{"compound": "chalcopyrite-type ZnGeP2(110) surface", "system": "thickness t = 3.9 Å", "method": "DFT-LDA", "E_vac − E_VBM [eV]": 5.9}
{"compound": "WTi3N4", "space_group": "P-3m1", "system": "neutral N vacancy (next to 6 Ti), 32-atom cell, from the pure elements", "method": "GGA-PBE", "remark": "doubtful: it includes the strain energy of another functional's geometry", "formation energy [eV]": 3.4}
{"compound": "aluminum antimonide AlSb", "system": "(110) surface, thickness t = 10.9 Å", "experiment": "electron affinity 3.65 eV (single crystal, (110) face, photoelectric threshold minus gap)", "method": "r²SCAN", "CBM depth below vacuum [eV]": 4.3}
{"compound": "alpha-Ti(0001) surface", "space_group": "P6_3/mmc, #194", "system": "thickness t = 4.6 Å", "experiment": "Ti (P63/mmc): mean surface energy 1.7 J/m²", "method": "PW91", "remark": "doubtful: it includes the strain energy of another functional's geometry", "specific surface energy [J/m²]": 1.8}
{"compound": "HfZr intermetallic", "space_group": "P-6m2, #187", "system": "(11-20) surface, thickness t = 6.3 Å", "method": "r²SCAN", "specific surface energy [J/m²]": 1.9}
{"compound": "β-HgS", "space_group": "F-43m", "system": "(110) surface, 4.2 Å film", "experiment": "HgS (F-43m): optical gap 0.54 eV (film, absorption edge from transmission and reflection)", "method": "HSE", "calculated electronic band gap [eV]": 2.1}
{"compound": "strontium hafnium lead oxide Sr2HfPbO6", "space_group": "P4/mmm, #123", "method": "GGA-PBEsol", "G_VRH [GPa]": 80.28, "Hill Young's modulus EH [GPa]": 204.5, "C11 [GPa]": 254.7, "C12 [GPa]": 123.7, "C13 [GPa]": 73.87, "C33 [GPa]": 302.0}
{"compound": "rock-salt HfC", "space_group": "Fm-3m", "system": "neutral N interstitial, 32-atom cell, from the pure elements", "method": "MACE-MPA-0 (machine-learned potential)", "formation energy [eV]": 2.3}
{"compound": "lithium aluminum tungsten oxide LiAlW2O8", "space_group": "P2, #3", "system": "neutral Al interstitial (Al_i), 24-atom supercell", "method": "GGA-PBE", "maximum host-atom displacement Δr_max [Å]": 2.217}
{"compound": "cesium gallium selenide CsGaSe3", "space_group": "P2_1/c, #14", "experiment": "a = 7.662 Å (monoclinic, one-dimensional chains with diselenide units, 293 K, P21/c setting, X-ray powder diffraction, on the paper's own axes)", "method": "GGA-PBE", "density [g/cm³]": 4.099, "average nearest-neighbor distance [Å]": 2.676, "unit-cell edge length a [Å]": 7.943, "lattice parameter b [Å]": 13.30, "lattice constant c [Å]": 6.978, "lattice angle β of the conventional cell [degrees]": 104.9}
{"compound": "HfSSe", "space_group": "P21/m", "method": "rev-vdW-DF2", "remark": "doubtful: it includes the strain energy of another functional's geometry", "ΔHf [eV/atom]": -1.6}
{"compound": "CrNbS2Se2", "space_group": "P2/m, #10", "system": "isolated sheet, 1-layer", "method": "rev-vdW-DF2", "average nearest-neighbor distance [Å]": 2.428, "thickness t measured between outermost atomic centres [Å]": 3.361, "unit-cell edge length a [Å]": 3.381, "lattice parameter b [Å]": 5.759}
{"compound": "sodium cadmium chloride Na2CdCl4", "space_group": "Pbam, #55", "method": "HSE06@PBE", "calculated electronic band gap [eV]": 5.1}
{"compound": "orthorhombic CaCl2(010) surface", "space_group": "Pnnm, #58", "system": "thickness t = 9.6 Å", "method": "GGA-PBEsol", "specific surface energy [J/m²]": 0.3}
{"compound": "calcium cobalt arsenide CaCo2As2", "space_group": "I4/mmm, #139", "system": "(100) surface, thickness t = 6.0 Å", "method": "PET-OMat-S (machine-learned potential)", "specific surface energy [J/m²]": 1.0}
{"compound": "Cd2ZrO4", "space_group": "I41/amd", "system": "Cl substituting for O, 1 in 16", "method": "AM05", "calculated widest DOS gap near the Fermi level EF [eV]": 1.687, "calculated HOMO-LUMO energy gap ΔEHL [eV]": 0.000}
{"compound": "indium gallium arsenide InGaAs2", "space_group": "Pmn2_1, #31", "system": "(100) surface, thickness t = 4.2 Å", "method": "HSEsol", "CBM depth below vacuum [eV]": 3.5}
{"compound": "MoPtNi", "space_group": "Imm2", "system": "neutral Pt-on-Ni antisite, 27-atom cell", "method": "RPBE", "density of states within about 0.4 eV of the Fermi energy [states/eV per atom]": 0.660}
{"compound": "tantalum niobium phosphide TaNbP2", "space_group": "Pc, #7", "method": "GGA-PBE", "remark": "doubtful: it includes the strain energy of another functional's geometry", "ΔHf [eV/atom]": -1.0}
{"compound": "gallium aluminum nitride Ga2AlN3", "space_group": "I-4m2, #119", "system": "N-site Ge (GeN) (next to 4 Ga), 1/15 substitution", "experiment": "Ga2AlN3 (alloy, P63mc): band gap 4.09 eV (film, photoluminescence peak)", "method": "TASK", "calculated widest DOS gap near the Fermi level EF [eV]": 1.642, "calculated HOMO-LUMO energy gap ΔEHL [eV]": 0.302}
{"compound": "Al6C3N2", "space_group": "R-3m", "system": "neutral N vacancy, 33-atom cell", "method": "PBEsol+D3(BJ)", "remark": "doubtful", "total spin moment ms of the cell [μB]": 0.000, "highest spin moment of any atom [μB]": 0.000}
{"compound": "ScGe2SbS5", "space_group": "P3m1, #156", "system": "isolated sheet, 2 ML", "method": "DFT-LDA", "remark": "doubtful", "E_vac − EF [eV]": 6.5}
{"compound": "BaPbTi2O6", "space_group": "Imm2", "method": "GGA-PBE", "unit-cell edge length a [Å]": 5.752, "lattice parameter b [Å]": 7.868, "lattice constant c [Å]": 5.866}
{"compound": "GeBi4Te7", "space_group": "P-3m1, #164", "system": "Te-site I (ITe) (site 2 of 4), 1/21 substitution", "experiment": "undoped GeBi4Te7 (P-3m1): band gap 0.22 eV (0 K, intrinsic conductivity against temperature)", "method": "rev-vdW-DF2", "calculated widest DOS gap near the Fermi level EF [eV]": 0.301, "calculated HOMO-LUMO energy gap ΔEHL [eV]": 0.000}